Simulation summary

HSE06 hybrid DFT gives Sr2NiTeO6 in I4/m (remark: not the ground state) a net spin moment of 0.20 μB/atom. HSE06 hybrid DFT gives Cu4AlGa2BS8 in C2 (-1% biaxial strain in the (001) plane) a calculated E_g of 2.84 eV. DFT (PBEsol) gives 2H delafossite silver aluminate (+6.75% shear strain between [0001] and [11-20]) a conduction-band effective mass of 0.49 m₀. PET-OMAD-S (machine-learned potential) predicts that Ga4Al2N5As in Cm has an elastic-constant Debye temperature T_D of 555.2 K. PBEsol+DMFT gives Fe5Ni6Al in Immm a max. long-lived d moment (PM state) of 2.149 Bohr magnetons and an instantaneous d-shell moment (maximum over sites) of 2.535 Bohr magnetons. SCAN gives HfTa2VO8 in C222 an electronic DOS in a window of about ±0.4 eV centered on the Fermi energy of 0.292 states/eV per atom, a spin polarisation near the Fermi level of 83.38 % and a largest local magnetic moment (spin contribution) of 2.410 Bohr magnetons. DFT (PBEsol) predicts that magnesium selenide in I-43m has a calculated smallest direct gap of 2.917 eV. As measured, MgSe (zincblende, F-43m) has a band gap of 4.0 eV. PBEsol+DMFT gives Rb2CoF4 in I4/mmm (-2% uniaxial strain along [110]) a max. long-lived d moment (PM state) of 2.929 Bohr magnetons and an instantaneous d-shell moment (maximum over sites) of 2.941 Bohr magnetons. DFT-LDA predicts that C2H10N2OSe3W in P2_1/c has a hole conductivity effective mass (directional harmonic mean) of 3.284 m₀. WC predicts that TiAg2Al5 in I4/mmm (on the lattice of TiCo2Al5) has an electronic DOS in a window of about ±0.2 eV centered on the Fermi energy of 0.381 states/eV per atom. r2SCAN meta-GGA predicts that BeCu2F4 in I-42m has a calculated E_g of 0.55 eV. PET-MAD-S 1.6 (machine-learned potential) predicts that Ga3NP2 in P3m1 has a cell volume per atom of 17.1 Å³ per atom. r2SCAN meta-GGA predicts that Cd8Ge in I4/mmm has an electronic DOS in a window of about ±0.2 eV centered on the Fermi energy of 0.273 states/eV per atom. HSE06 hybrid DFT gives InAs in P-6m2 a ΔE_f of 0.32 eV/atom. In experiments on InAs (F-43m), the formation enthalpy is -58.6 kJ/mol (298 K). DFT (PBEsol) predicts that LiY2OsO6 in P2_1/c has a density ρ of 6.961 g/cm^3, an average nearest-neighbor distance of 2.029 angstrom, an a-axis lattice constant of 5.243 angstrom, a cell length b of 5.681 angstrom, a c-axis lattice parameter of 9.109 angstrom and an angle β between the conventional lattice vectors a and c of 124.1 deg. PET-OMat-S (machine-learned potential) predicts that AgCuHgGeS4 in Ama2 has a G_H of 14.76 GPa, a polycrystalline Young's modulus (Hill) of 40.53 GPa, a ν_H of 0.373, a polycrystalline longitudinal elastic wave velocity v_l of 3.705 km/s, a polycrystalline transverse sound velocity of 1.669 km/s and an elastic-constant Debye temperature T_D of 198.7 K. HSE06+D3(BJ) predicts that C10H12O8 in P-1 (at 1.5 GPa) (remark: doubtful) has a hole conductivity effective mass (directional harmonic mean) of 4.871 m₀. r2SCAN meta-GGA predicts that MnNi5Ga4 in P4/mmm (at 10 GPa) has a net spin moment of 0.47 μB/atom. r2SCAN meta-GGA gives Fe3CoPtNi7 in Pmm2 an electronic DOS in a window of about ±0.4 eV centered on the Fermi energy of 0.535 states/eV per atom, a spin polarisation near the Fermi level of -46.35 % and a largest local magnetic moment (spin contribution) of 3.253 Bohr magnetons. PBE0-1/3 predicts that silver dimolybdate in P-1 has a cell volume per atom of 14.1 Å³ per atom. Experimentally, it has a volume of 13.36 Å³/atom (diffraction). DFT (PBEsol) predicts that Ni2CuSn in Fm-3m (+1.5% uniaxial strain along [001]) has a cell volume per atom of 12.8 Å³ per atom. Experiment gives unstrained Ni2CuSn (Fm-3m) a volume of 13.05 Å³/atom (diffraction). DFT-LDA predicts that Sc4SiGeO10 in I-4m2 (+3% shear strain between [110] and [001]) has a calculated E_g of 2.54 eV. r2SCAN+rVV10 predicts that Ga2B2N3As in P3m1 (at 2 GPa) has an electronic DOS in a window of about ±0.2 eV centered on the Fermi energy of 0.221 states/eV per atom. optB88-vdW gives B19 WIr a ΔE_f of -0.31 eV/atom.